Computed values

Formula, Space group, System, Functional, Remark, Result, lab value
monoclinic CsAgCdO2, "C2/m, monoclinic", -, DFT (r2SCAN), -, calculated minimum direct band gap 0.377 eV, -
rhombohedral BaSrTe2, "R3m, rhombohedral", -, PBEsol+D3(BJ), doubtful: it includes the strain energy of another functional's geometry, total energy with respect to the P4/mmm structure 36.55 meV atom⁻¹, -
monoclinic SrCaSn2S4, "P2/m, monoclinic", -, PET-OMat-S (machine-learned potential), -, formation energy from the elements -1.24 eV atom⁻¹, -
3R-molybdenum diselenide, -, -, DFT (LDA), -, volume 19.7 Å³/atom, -
rhombohedral V5Si, "R-3m, rhombohedral", -, hybrid DFT (HSE06), -, arithmetic mean of the Voigt and Reuss shear moduli 71.28 GPa; Hill-averaged Young's modulus 191.6 GPa; Poisson's ratio (Voigt–Reuss–Hill average) 0.344; isotropic aggregate V_P 7.063 km/s; v_t (polycrystal) 3.445 km/s; Θ_D (elastic) 489.6 K, -
orthorhombic GaAl3Sb4, "Pmm2, orthorhombic", -, MN15, -, volume 28.7 Å³/atom, -
PdAuNi2Sn8, I4/mmm, -, hybrid DFT (HSE06), -, bulk modulus K 88 GPa, -
ScV2Al4, I4/mmm, -, MS2, -, formation energy from the elements -0.37 eV atom⁻¹, -
hexagonal TaW2NbP4, "P-6m2, hexagonal", -, DFT (PBEsol), -, lowest optical phonon frequency at Γ (imaginary shown as negative) 101.6 1/cm; phonon-limited basal-plane resistivity at 300 K 17.46 micro-ohm cm; electron-phonon coupling parameter 0.300; 300 K electron mean free path 8.963 nm, -
trigonal Ag2Al7, "P-31m, trigonal", -, hybrid DFT (HSE06), doubtful, density of states within about 0.2 eV of the Fermi energy 0.258 states/eV per atom, -
monoclinic MoPdSe4, "P21/c, monoclinic", -, SevenNet-l3i5 (machine-learned potential), -, Θ_D (elastic) 228.6 K, -
rhombohedral NaYSeTe, "R3m, rhombohedral", -, DFT (LDA), -, volume 26.7 Å³/atom, -
trigonal MnSeF, "P3m1, trigonal", +0.75% shear strain between [11-20] and [1-100], r2SCAN+rVV10, -, average nearest-neighbor distance 2.267 angstrom; distance from fluorine to the closest atom in its first coordination shell 2.150 angstrom; longest F–X distance (X = first-shell neighbor) 2.171 angstrom, -
Cu2ZnGeTe4, I-4, +2% uniaxial strain along [100], HISS+SOC, -, calculated minimum direct band gap 0.942 eV; strain energy E_s 1.666 meV atom⁻¹; axial stress under uniaxial loading (tensile positive) 0.996 GPa, -
Ga3AlPAs3, R3m, at 6 GPa, hybrid DFT (HSE06), -, volume 20.8 Å³/atom, -
hexagonal Mg3ZnO4, "P-6m2, hexagonal", at 6 GPa, PET-MAD-S 1.6 (machine-learned potential), -, volume 10.6 Å³/atom, -
monoclinic SrCaY2Au4Zn4, "C2/m, monoclinic", +2.4% biaxial strain in the (001) plane, hybrid DFT (HSE06), -, "strain energy E_s 7.429 meV atom⁻¹; average in-plane normal stress (+ tensile, − compressive) 2.138 GPa", -
LaPt2PdSi2, P-3m1, -, DFT (PBEsol), -, bulk modulus K 150 GPa, -
CaSi2Al2, P4/nmm, -, BEEF-vdW, -, volume 20.1 Å³/atom, CaSi2Al2 (P-3m1): volume 21.11 Å³/atom (diffraction)
SrP, P-6m2, -, DFT (PBEsol), -, lowest optical phonon frequency at Γ (imaginary shown as negative) 119.8 1/cm; directionally averaged lattice thermal conductivity κ_L at 300 K 4.412 W/m-K; basal-plane (⊥ c) lattice thermal conductivity at T = 300 K 4.654 W/m-K; κ_L along the c axis at 300 K 3.927 W/m-K; average κ_L at 300 K (isotopically pure) 4.430 W/m-K, -
trigonal YScAg2Ge2, "P3m1, trigonal", -, DFT (PBEsol), -, bulk modulus K 96 GPa, -
orthorhombic Ta2WCO2, "Amm2, orthorhombic", on the lattice of Ta2WCN2, hybrid DFT (HSE06), -, calculated band gap E_g 0.00 eV, -
cubic ScHfMo4, "F-43m, cubic", -, PBEsol+DMFT, -, calculated band gap E_g 0.00 eV, -
orthorhombic MgSbAs, "I212121, orthorhombic", -, HSE12s, -, calculated band gap E_g 1.37 eV, -
SrCo2O3, Cmmm, -, CHGNet 0.3.0 (machine-learned potential), doubtful: it relaxed to a cell whose proportions differ from the given one's by over 8%, lowest optical phonon frequency at Γ (imaginary shown as negative) 76.60 1/cm, -
monoclinic SnReS4, "Cm, monoclinic", -, r2SCAN+rVV10, -, average nearest-neighbor distance at the 6-coordinate Re site 2.396 angstrom, -
hexagonal LaIr3B2, "P6/mmm, hexagonal", -, DFT (PBEsol), -, lowest optical phonon frequency at Γ (imaginary shown as negative) 88.28 1/cm, -
trigonal KCaBiI6, "P312, trigonal", -, MACE-MPA-0 (machine-learned potential), -, volume 49.2 Å³/atom, -
orthorhombic BaSn2, "Imma, orthorhombic", -, DFT (PBEsol), -, lowest optical phonon frequency at Γ (imaginary shown as negative) 53.91 1/cm, -
ScCdNi4, F-43m, "+2% uniaxial strain along [001], other dimensions held", hybrid DFT (HSE06), -, calculated band gap E_g 0.00 eV, -
monoclinic In4SeS3, "Cm, monoclinic", -, r2SCAN+D3(BJ), -, volumetric mass density 4.816 g/cm^3; average nearest-neighbor distance 2.539 angstrom; a 16.64 angstrom; b 3.916 angstrom; c lattice constant 6.776 angstrom; lattice parameter β (conventional cell) 97.78 degrees, -
NaAlSnTe3Se, P1, -, DFT (LDA), -, volume 32.5 Å³/atom, -